Simulation summary

We ran PBEsol on the BaFeN3 (010) surface (#12) (4.4 Å film) and found that its work function is 2.7 eV.
When the Cd2SSe (110) surface (#141) (5.9 Å film) is calculated with PBEsol, the density of states within about 0.2 eV of the Fermi level is 0.374 states/eV per atom.
When A15 SiV3 is calculated with HSE06, the volume is 13 Å³/atom. In the lab, it shows a volume of 13.15 Å³/atom (diffraction).
We ran MACE-MPA-0 (machine-learned potential) on In4Pd (#125) and found that its energy of formation is -0.2 eV/atom.
We ran HSE06+D3 on MoSSe (#51) and found that its calculated smallest direct gap is 1.846 eV.
We ran r2SCAN+SOC on the BiTi2 (100) surface (#139) (10.2 Å film) and found that its surface energy is 1.4 J/m2.
When the IrMgP (010) surface (#14) (5.2 Å film) is calculated with PBEsol, the density of states within about 0.2 eV of the Fermi level is 0.526 states/eV per atom.
We ran PBEsol on Ag3AlO6Sc2 (#12) and found that its shear modulus (Hill average) is 46.32 GPa, its Young's modulus (Hill average) is 125.7 GPa, its highest zone-centre vibration of the computed cell is 653.3 cm⁻¹, its median energy of the optical transitions is 5.045 eV, its energy of mixing from AgAlO2 and AgScO2 in the R-3m structure is 24.90 meV/atom and its Poisson's ratio (Hill average) is 0.356.
We ran r2SCAN on the Cu_Mn defect in B4MnTa (#191) (1 in 8) (remark: doubtful: it includes the strain energy of another functional's geometry) and found that its substitution energy is 2.4 eV.
When Si substituting for Al in Cs2LiAlCl6 (Fm-3m) (1 in 4) is calculated with LDA (remark: doubtful: it includes the strain energy of another functional's geometry), the substitution energy is 3.3 eV.
When the neutral Si_Mn defect (site 2 of 2) in MnNa2Se4Si (#81) (32-atom cell) is calculated with r2SCAN, the net spin moment of the cell is 5 μB and the largest spin moment on one atom is 4.412 μB.
We ran mBEEF on the (010) surface of AgGaSTe (Cc) (8.4 Å film) and found that its ionization energy is 5.7 eV.
When AlPd2SbZr2 (#122) is calculated with SevenNet-l3i5 (machine-learned potential), the lowest optical phonon at the zone centre (negative if imaginary) is 79.86 cm⁻¹.
We ran r2SCAN on the CeSbSc (001) surface (#139) (8.1 Å film) and found that its density of states within about 0.2 eV of the Fermi level is 1.400 states/eV per atom, its spin polarisation near the Fermi level is 82.87 % and its largest spin moment on one atom is 1.393 μB.
When Ag3BaGa4PdSr (#24) is calculated with PBEsol, the volume is 21 Å³/atom.
We ran r2SCAN on the neutral Zn_Sc defect in MgSc2Zn (#123) (32-atom cell) and found that its mean outward shift of the defect site's first shell of neighbours is -0.064 Å and its largest shift of a host atom is 0.080 Å.
When HfMn2S8Zr2 (#12) is calculated with PBEsol, the net moment is 0.7 μB/atom.
We ran BLYP on the NbPd (110) surface (#123) (11.8 Å film) and found that its work function is 3.9 eV.
We ran PBEsol on the AsGa2InN2 (010) surface (#44) (7.3 Å film) and found that its density of states within about 0.2 eV of the Fermi level is 0.201 states/eV per atom.
We ran HSE06 on the neutral V_W defect in Ir3Mo2PtW2 (#25) (32-atom cell) and found that its density of states within about 0.4 eV of the Fermi level is 0.542 states/eV per atom.
We ran HSEsol on the Al3Ir2NiY3 (10-10) surface (#189) (17.9 Å film) and found that its calculated band gap is 0.0 eV.
We ran HSEsol on the Pb3S4Sn (010) surface (#11) (6.2 Å film) (remark: doubtful: it includes the strain energy of another functional's geometry) and found that its surface energy is 0.4 J/m2.
When the Cl6K2LiSc (100) surface (#87) (6.9 Å film) is calculated with r2SCAN+rVV10, the ionization energy is 6.7 eV.
We ran HSEsol on the neutral H_i defect in La5Zn3 (#123) (32-atom cell) and found that its density of states within about 0.4 eV of the Fermi level is 0.800 states/eV per atom.
We ran r2SCAN+rVV10 on MnSnS3 (P21/m) and found that its net moment is 0.9 μB/atom.
We ran r2SCAN on the neutral V_Rh defect (site 2 of 3) in Mo3Rh5 (#38) (32-atom cell, Rh-rich) and found that its defect formation energy is 2.7 eV.
We ran r2SCAN+rVV10 on Lu substituting for Sr in SrS3 (Aea2) (25% Lu) and found that its calculated widest gap near the Fermi level is 0.235 eV and its calculated gap between filled and empty levels is 0.235 eV.
We ran r2SCAN on the neutral Se_i defect in wurtzite MgSe (#186) (36-atom cell) and found that its largest shift of a host atom is 1.276 Å.
We ran r2SCAN on the wurtsalt N2ZnZr (11-20) surface (#156) (6.5 Å film) and found that its ionization energy is 4.5 eV.
When the neutral Ge_i defect in BaGeO6Os (#149) (27-atom cell, from the pure elements) is calculated with r2SCAN+D3(BJ), the defect formation energy is -0.9 eV.
When the (11-20) surface of MgCu2Se2 (R-3m) (7.8 Å film) is calculated with r2SCAN+D3(BJ)-ATM, the calculated smallest direct gap is 1.157 eV.
When Be6Mn8O24SSeSi6 (#195) is calculated with HISS (remark: not the ground state), the mean electron mass is 0.44 m_e.